First-principles data

formula & space group & system & functional & result & experiment \\
\hline
monoclinic Nb1 O4 Rh1 & No. 12 & spin-restricted & r2SCAN & cell volume per atom 11 A^3/atom & - \\
rhombohedral N1 O1 P1 & No. 155 & - & r2SCAN & D_calc 2.39 g/cm^3; energy above the convex hull of competing phases 53 meV per atom; cohesive energy 4.90 eV atom⁻¹ & - \\
pyrophanite (MnTiO₃) & No. 148 & - & PBE & total magnetic moment per atom 0.0 μ_B/atom & - \\
orthorhombic Rb2 Te3 & No. 71 & - & HSE06 & calculated smallest direct gap 1.25 eV & - \\
rhombohedral Cr3 O6 V1 & No. 146 & start: r²SCAN & spin-polarised G0W0@r²SCAN & energy separation from the CBM up to the lowest empty d state in one-shot GW on r2SCAN 0.00 eV & - \\
triclinic Lu2 Pt3 Si1 & No. 2 & - & r2SCAN & total magnetic moment per atom 0.0 μ_B/atom & - \\
tetragonal Cs1 Na1 S1 & No. 129 & - & HSE06 & cell volume per atom 30 A^3/atom & volume 30.43 Å³/atom (diffraction) \\
MoSI & F-43m & - & r2SCAN & total magnetic moment per atom 0.0 μ_B/atom & - \\
cubic Cu1 Fe6 Ga1 & No. 225 & - & r2SCAN & total magnetic moment per atom 2.0 μ_B/atom & - \\
tetragonal ordered Ba₀.₅Sr₀.₅O₂ & No. 123 & - & HSE06 & calculated smallest direct gap 4.08 eV; D_calc 5.20 g/cm^3; energy above the convex hull of competing phases 45 meV per atom & - \\
orthorhombic B1 C1 V1 & No. 63 & - & r2SCAN & total magnetic moment per atom 0.0 μ_B/atom & - \\
Ga1 Sb1 & - & - & HSE06 & calculated energy gap 0.8 eV & band gap 0.67 eV \\
orthorhombic Fe1 Th2 Y1 & No. 63 & - & LDA & cell volume per atom 24 A^3/atom & - \\
cubic Ba2 Lu1 O6 Ta1 & No. 225 & - & DD-r²SCANH with spin-orbit coupling & DD-r²SCANH direct–fundamental gap difference Eg,dir − Eg 0.00 eV & - \\
hexagonal Be1 Eu1 Si1 & No. 194 & - & r²SCAN+rVV10 & total magnetic moment per atom 2.3 μ_B/atom & - \\
CsCoCl4 & I41/a & - & r²SCAN+U & calculated energy gap 1.5 eV & - \\
perovskite SrCrO₃ & - & double counting: following, kelvin: 600 & PBEsol+DMFT at 600 K, paramagnetic & DMFT gap in the paramagnetic phase 0.0 eV; m*/m_band (DMFT) 3.2; Sommerfeld parameter γ per f.u. in dynamical mean-field theory (DMFT) 25.9 mJ/(mol K²); largest screened local moment along one axis from paramagnetic DMFT 1.7 μB; largest instantaneous local magnetic moment along one axis from DMFT 2.27 μB & - \\
tetragonal Mo2 Re1 Si6 & No. 139 & - & r2SCAN & incompressibility 227 GPa & - \\
monoclinic O11 U4 & No. 12 & - & r²SCAN+U & D_calc 8.44 g/cm^3; energy above the convex hull of competing phases 56 meV per atom & - \\
tetragonal Mn2 Zn1 & No. 139 & - & r2SCAN & D_calc 6.80 g/cm^3; energy above the convex hull of competing phases -19 meV per atom; cohesive energy 2.74 eV atom⁻¹; density of states at the Fermi level 0.63 per eV per atom & - \\
orthorhombic Ag1 Cu1 K2 O4 & No. 71 & - & r2SCAN & D_calc 3.60 g/cm^3; energy above the convex hull of competing phases 33 meV per atom; cohesive energy 3.42 eV atom⁻¹ & - \\
monoclinic Mn2 O6 Te1 & No. 14 & - & r²SCAN+U & formation energy -1.7 eV atom⁻¹ & - \\
cubic F6 Ir1 Sc1 & No. 225 & - & r2SCAN & D_calc 4.55 g/cm^3; energy above the convex hull of competing phases 41 meV per atom; cohesive energy 4.91 eV atom⁻¹ & - \\
hexagonal Gd1 Pt6 Si3 & No. 176 & - & r2SCAN & formation energy -0.9 eV atom⁻¹ & - \\